First-principles data

According to r²SCAN, monoclinic BaMgSn₂O₆ (space group C2/m) has a B_0 of 87 GPa.

When CrVO4 (orthorhombic CrVO4-type (phase III), Cmcm) is measured, the bulk modulus is 63 GPa (300 K, high-pressure powder XRD). According to r2SCAN+U, orthorhombic CrVO₄ (space group Pnc2) has a B_0 of 195 GPa.

According to r2SCAN+U, tetragonal TaV₃O₄(PO₄)₄ (space group P4) has a B_0 of 54 GPa.

At the r²SCAN level, monoclinic ScTi₅N₆ (space group C2/m) shows a B_0 of 281 GPa.

According to r2SCAN+U, Bi25FeO39 (space group P1) has a B_0 of 49 GPa.

According to r2SCAN+rVV10, triclinic K₁₁In(PO₄)₄ (space group P1) has a B_0 of 40 GPa.

According to r2SCAN+rVV10, hexagonal HfSnS₂ (space group P6₃/mmc) has a B_0 of 67 GPa.

At the r²SCAN level, HfSn(BO3)2 (space group P-1) shows a B_0 of 61 GPa.

According to r²SCAN, orthorhombic Re₇Ir (space group Pmma) has a B_0 of 392 GPa.

At the r²SCAN level, tetragonal Li₂BaGa₂O₂N₂ (space group P4₂/m) shows a B_0 of 106 GPa.

At the r²SCAN level, tetragonal ZnGa₂GeAs₄ (space group I-42m) shows a B_0 of 71 GPa.

According to GGA-PBEsol, MgTcRuB2 (space group Pmc21) has a B_0 of 241 GPa.

According to r2SCAN+U, LiFeF4 (space group P21/c) has a B_0 of 65 GPa.

According to r²SCAN, LaPdO2 (space group P4/mmm) has a B_0 of 148 GPa.

At the r2SCAN+rVV10 level, AgHg2AlTe4 (space group I-42m) shows a B_0 of 46 GPa.

At the r2SCAN+D4 level, trigonal Li₂LuCu₂Te₄ (space group P-3m1) shows a B_0 of 39 GPa.

According to r²SCAN, cubic Lu₄Ir₇As₆ (space group Im-3m) has a B_0 of 178 GPa.

At the r²SCAN level, trigonal Zr₃TiTa₁₆N₂₄ (space group P312) shows a B_0 of 295 GPa.

At the GGA-PBEsol level, orthorhombic HfCuSi (space group Pnma) shows a B_0 of 168 GPa.

According to GGA-PBEsol, orthorhombic Mo₃N₄ (space group Pnnm) has a B_0 of 293 GPa.

At the r²SCAN level, cubic W₃Ge (space group Pm-3n) shows a B_0 of 283 GPa.

At the r2SCAN+rVV10 level, rhombohedral KGaAl₂SnP₄ (space group R3m) shows a B_0 of 61 GPa.

At the r²SCAN level, cubic CaNi₈F₂₄ (space group Pm-3) shows a B_0 of 63 GPa.

According to r2SCAN+D4, rhombohedral Ga₃SiTe₂ (space group R3m) has a B_0 of 34 GPa.